r2SCAN+rVV10 shifted to the HSE06 gap predicts that C4H2N2O2STl2 (P21/c) has a refractive index at 589 nm (nearly perpendicular to the bc plane) of 2.04, a refractive index at 589 nm (at 5° from c) of 2.36 and a refractive index at 589 nm (along b) of 2.48.
DFT-r2SCAN predicts that GaAmTeO6 (P-31c) has a net moment of 0.67 μB/atom.
DFT-r2SCAN gives ThNiAs (I41md, no. 109) a mean interband ε2 from 800 to 2500 nm of 23.
DFT-r2SCAN gives LuV6Sn6 (P6/mmm, no. 191) a bulk modulus of 130 GPa.
DFT-r2SCAN gives the 99Ru Mössbauer parameters of Zr4RuPd (Cmmm, no. 65) an isomer shift against Ru metal (Ru) of 0.10 mm/s, a quadrupole coupling (Ru) of -0.41 mm/s, a field gradient Vzz (Ru) of -5.34 ×10²¹ V/m² and a field gradient's asymmetry (Ru) of 0.06.
DFT-r2SCAN gives Rh6IrPd (C2/m, no. 12) a width of hyperbolic range of 0.00 eV and a mean interband ε2 from 800 to 2500 nm of 94.
DFT-r2SCAN predicts that Sr2ZnMoO6 (C2/m) has a volume of 12.4 Å³/atom. In the lab, Sr2ZnMoO6 (I4/m) shows a volume of 12.46 Å³/atom (diffraction).
DFT-r2SCAN predicts that Zr2Co6B (Fm-3m, no. 225) has an energy of formation of -0.25 eV/atom.
r2SCAN+U predicts that LiCoGeO4 (Imma, no. 74) has a quadrupole coupling size (Co) of 11.7 MHz, a highest NQR line (Co) of 2.51 MHz, a field gradient Vzz (Ge) of -5.71 ×10²¹ V/m², a field gradient's asymmetry (Ge) of 0.50, a quadrupole coupling size (Ge) of 27.1 MHz and a highest NQR line (Ge) of 4.42 MHz.
DFT-r2SCAN gives SbP2O6 (Cmcm, no. 63) a density of 3.72 g/cm³.
DFT-r2SCAN predicts that Ba2Ga5Ge3 (Ibam) has a states at the Fermi level per eV per atom of its element (Ba 5d) of 0.26, a states at the Fermi level per eV per atom of its element (Ga 4s) of 0.067, a states at the Fermi level per eV per atom of its element (Ga 4p) of 0.21, a states at the Fermi level per eV per atom of its element (Ge 4s) of 0.049 and a states at the Fermi level per eV per atom of its element (Ge 4p) of 0.21.
r2SCAN+rVV10 gives CsBaYCl6 (P-31c, no. 163) a nearest neighbours (Y–Cl) of 2.64 Å, a nearest neighbours (Ba–Cl) of 3.06 Å and a nearest neighbours (Cs–Cl) of 3.42 Å.
r2SCAN+U predicts that KZrVF7 (Pnna, no. 52) has a site moments (V) of 2.28 μB.
r2SCAN shifted to the HSE06 gap gives Tl2PuO2F4 (C2/m, no. 12) a refractive index at 589 nm (at 36° from c) of 1.83, a refractive index at 589 nm (along b) of 1.84 and a refractive index at 589 nm (at 36° from a) of 2.03.
DFT-r2SCAN gives CaIn2Sn2 (Cmcm, no. 63) a field gradient Vzz (Ca) of 0.71 ×10²¹ V/m², a field gradient's asymmetry (Ca) of 0.08, a quadrupole coupling size (Ca) of 0.698 MHz and a highest NQR line (Ca) of 0.150 MHz.
r2SCAN+U gives Na2InVF8 (Cmmm, no. 65) a net moment of 0.17 μB/atom.
DFT-HSE06 gives BaW16O42(P2O7)2 (C2/m, no. 12) a calculated band gap of 0.00 eV.
r2SCAN with spin–orbit coupling gives GdSc(BO3)2 (R-3, no. 148) a spin magnetisation of 0.73 T.
r2SCAN+rVV10 gives CsBiCl14 (P1, no. 1) an elastic constant (C45) of -0.1 GPa, an elastic constant (C46) of -0.3 GPa and an elastic constant (C56) of 0.0 GPa.
r2SCAN+rVV10 gives K2Cu2UTe4 (C2/m, no. 12) a calculated band gap with spin-orbit coupling of 0.20 eV.
DFT-HSE06 gives Fr2MnBr5 (I4mm, no. 107) a calculated least direct gap of 1.60 eV and a calculated band gap with spin-orbit coupling of 1.17 eV.
r2SCAN+U shifted to the HSE06 gap predicts that Bi4CoFe3O12 (P1, no. 1) has a refractive index at long wavelengths of 2.33, an electronic permittivity of 5.41, a refractive index at 589 nm of 2.44, a birefringence at long wavelengths of 0.103, a birefringence at 589 nm of 0.126 and a Abbe number of 15.
DFT-r2SCAN predicts that Ti3Ta2Mo (P-1) has a plasma frequency of 3.08 eV, a rms Fermi velocity of 2.21 ×10⁵ m/s, a resistivity times mean free path of 12.7 ×10⁻¹⁶ Ω m², a lowest plasma frequency of 2.96 eV, a highest plasma frequency of 3.19 eV and a resistivity times mean free path along best axis of 11.6 ×10⁻¹⁶ Ω m².
DFT-r2SCAN predicts that Na2LaNpO6 (P21/c) has a quadrupole coupling size (La) of 43.7 MHz, a highest NQR line (La) of 8.54 MHz, a field gradient Vzz (Np) of 10.9 ×10²¹ V/m² and a field gradient's asymmetry (Np) of 0.36.